Computed values

monoclinic CaFeSi2O6 [C2/c]
functional: PBE
lattice parameter a: 10.036 Å
lattice parameter b: 8.988 Å
cell parameter along the c axis: 5.251 Å
unit cell parameter beta: 104.16 °
lab value: a = 9.851, b = 9.021, c = 5.252 Å (powder XRD, on the paper's own axes)

C15 GdPt2
functional: HSEsol
lattice parameter a: 7.608 Å
lab value: a = 7.635 Å (MgCu2 type, X-ray diffraction)

niobium tin carbide MAX phase
functional: optB86b-vdW
lattice parameter a: 3.255 Å
cell parameter along the c axis: 13.784 Å
lab value: a = 3.24, c = 13.8 Å (MAX phase)

B20 osmium monosilicide
functional: PBE0
lattice parameter a: 4.740 Å
lab value: a = 4.729 Å (cubic)

tetragonal Zn3As2 (trizinc diarsenide) [P42/nmc]
functional: PBEsol
lattice parameter a: 8.274 Å
cell parameter along the c axis: 11.631 Å
lab value: a = 8.316, c = 11.76 Å (Zn3P2 type)

cubic germanium(II) telluride
functional: PBEsol
lattice parameter a: 5.907 Å
lab value: a = 5.986 Å (diffraction)

AlB2-type erbium disilicide
functional: LDA
lattice parameter a: 4.021 Å
cell parameter along the c axis: 3.767 Å
lab value: a = 3.799, c = 4.089 Å (AlB2 type)

hexagonal ZrCl3 (zirconium(III) chloride) [P63/mcm]
functional: HSE06+D3
lattice parameter a: 6.264 Å
cell parameter along the c axis: 6.028 Å
lab value: a = 6.383, c = 6.139 Å